First-principles data

With BLYP, we obtain for an Au2Nb(11-20) slab in P6/mmm, #191 (t_film = 11.6 Å) a calculated bandgap energy of 0.00 eV.
With HSE06, we obtain for an As2Nb3P2Ta(010) slab in Cm, #8 (t_film = 5.1 Å) a calculated bandgap energy of 0.00 eV.
Calculations on MnAg8Cu2 in C2/m with HSE06 yield a calculated bandgap energy of 0.00 eV.
With HSE06, we obtain for the (100) surface of LaSnO in P4/nmm (6.1 Å film) a calculated bandgap energy of 0.00 eV.
Calculations on Bi2MnP2Ru in Pm, #6 with v2-sregTM yield a calculated bandgap energy of 0.00 eV.
With HSE06, we obtain for an O3PbZr(001) slab in P2_1/c, #14 (t_film = 11.3 Å) a calculated bandgap energy of 4.23 eV.
With HISS, we obtain for an Ag2Au2Mg3(0001) slab in R-3m, #166 (t_film = 6.7 Å) a calculated bandgap energy of 0.00 eV.
With HSEsol, we obtain for an atomically thin sheet of In2SSi2Te5 a calculated bandgap energy of 1.39 eV.
With HSE06, we obtain for a (11-20) slab of AsAuBi2 (about 10 Å thick, orientation given in the ordered crystal's axes, with silver in place of the outermost gold) a calculated bandgap energy of 0.00 eV.
With N12-SX, we obtain for an atomically thin sheet of O6S2Sr in R3, #146 (layer count 3) (remark: doubtful: the cells may differ in a second way, such as a distortion that only some of them made, so their differences needn't come from the stated change) a calculated bandgap energy of 7.48 eV.
Calculations on AsNi2O8P in Imm2, #44 with HSE06 yield a calculated bandgap energy of 1.33 eV.
With r2SCAN, we obtain for a Ga2Ni5Si(100) slab in I4/mmm, #139 (t_film = 5.4 Å) a calculated bandgap energy of 0.00 eV.
Calculations on a GaPd2Sc2(100) slab in Immm, #71 (t_film = 4.3 Å) with AM05 yield a calculated bandgap energy of 0.00 eV.
Calculations on a (100) film of HfZrSn2S8 (about 12 Å thick, with Te for the outermost S) with TASK yield a calculated bandgap energy of 0.33 eV.
With HSE06, we obtain for Cu4Ni5Pd3Sn4 in Pmmm, #47 a calculated bandgap energy of 0.00 eV.
Calculations on a Te3Ti2(001) slab in C2/m, #12 (t_film = 17.3 Å) with MS-B86bl (remark: doubtful: the gap is so narrow that the bands may be crossed or inverted) yield a calculated bandgap energy of 0.10 eV.
With HSE06, we obtain for Co3Ni3TaW in Amm2, #38 a calculated bandgap energy of 0.00 eV.
Calculations on the (110) surface of GeSi2 in I41/amd (8.3 Å film, hydrogen-capped) with HSE06 yield a calculated bandgap energy of 2.10 eV.
With PBEsol+DMFT, we obtain for a MgRhSi2(010) slab in Cmcm, #63 (t_film = 4.5 Å) a calculated bandgap energy of 0.00 eV.
With HSE06, we obtain for an AuBaNiP(100) slab in P4/nmm, #129 (t_film = 3.9 Å) a calculated bandgap energy of 0.64 eV.
With rMS-RPBEl, we obtain for an atomically thin sheet of STeTi in P2/m, #10 (1-layer-thick film) a calculated bandgap energy of 0.00 eV.
Calculations on SrCuCo2F8 in Cmmm with r²SCAN+rVV10 yield a calculated bandgap energy of 0.32 eV.
Calculations on CuSeTl in P4/nmm, #129 with HSE06 yield a calculated bandgap energy of 0.43 eV. In experiments on CuSeTl (P4/nmm), the band gap is 0.56 eV (polycrystal, doped, Arrhenius fit of Hall carrier density).
With HSE12s, we obtain for a (111) slab of GaRh3 (with a thickness of about 13 Å) a calculated bandgap energy of 0.00 eV.
With HSE06, we obtain for a CoNi2W(100) slab in I4/mmm, #139 (t_film = 3.5 Å) a calculated bandgap energy of 0.00 eV.
With HSE06, we obtain for Cd2SiGePAs3 in P1 a calculated bandgap energy of 1.27 eV.
Calculations on a Ca5Ga(101) slab in P4/mmm, #123 (t_film = 10.9 Å) with r2SCAN yield a calculated bandgap energy of 0.00 eV.
With HSE03, we obtain for the (10-11) surface of Ta7Ir6 in R-3m (4.5 Å film) a calculated bandgap energy of 0.00 eV.
With HSE06, we obtain for a CuIrS2(100) slab in P2/m, #10 (t_film = 11.8 Å) a calculated bandgap energy of 1.48 eV.
Calculations on CuSTeY in P2_1/c, #14 with HISS+SOC yield a calculated bandgap energy of 1.30 eV.
Calculations on an AlFe6Ga2(100) slab in C2/m, #12 (t_film = 7.9 Å) with PBEsol yield a calculated bandgap energy of 0.00 eV.
Calculations on a FrNa2S4Sb(100) slab in I-42m, #121 (t_film = 7.3 Å) with HSE06 yield a calculated bandgap energy of 3.38 eV.